DFT results

Within hybrid DFT (HSE06), Na3LiCu4S4 in C2/m is found to have a volume per atom of 17.3 Å³ per atom. Within r2SCAN+D3(BJ), NaAgF2 in P21/m (+2% uniaxial strain along [100]) (remark: without LO-TO splitting) is found to have a highest phonon wavenumber at q = 0 (without LO–TO splitting) of 322 cm-1. Ba3MgO in Pm-3m ((001) biaxial strain, ε = -1%) was studied in DFT (LDA) (remark: without LO-TO splitting), where its highest phonon wavenumber at q = 0 (without LO–TO splitting) equals 175 cm-1. Within DFT-PBEsol, Mo2RuAl in P4mm is found to have a lowest optical phonon frequency at Γ (imaginary shown as negative) of -83.06 cm-1. Within hybrid DFT (HSE06), LaPtSb in P63/mmc is found to have a theoretical electronic band gap of 0.00 eV. Within MACE-MPA-0 (machine-learned potential), ScYO2 in R-3m (same cell size and shape as LaYO2) (remark: without LO-TO splitting) is found to have a highest phonon wavenumber at q = 0 (without LO–TO splitting) of 488 cm-1. Within r2SCAN+D3(BJ), In3GaSe2S2 in Cm is found to have a theoretical electronic band gap of 1.65 eV. LaYSc2Sb2 in Imma was studied in DFT-PBEsol, where its formation energy equals -0.91 eV per atom. thallium hexachloroplatinate (Tl2PtCl6) in Fm-3m was studied in AK13, where its direction-averaged optical dielectric constant equals 3.427, its direction-averaged n(0) equals 1.851 and its optical birefringence (extraordinary minus ordinary) equals 0.000. Within DD-r2SCANH, lithium peroxide (LiO) in P-6m2 is found to have a theoretical lowest direct band-gap energy E_dir of 7.248 eV. In experiments on LiO (P63/mmc), the optical gap is 3.0 eV (powder, 295 K, UV/Vis diffuse reflectance). Within SCAN+rVV10, LaCu2P2 in P-3m1 is found to have a N(E) within ~0.2 eV of EF of 0.558 states/eV per atom. In3GaAlSb5 in Cm was studied in hybrid DFT (HSE06), where its theoretical lowest direct band-gap energy E_dir equals 0.657 eV and its harmonic mean of the directional hole effective masses equals 0.093 m_0.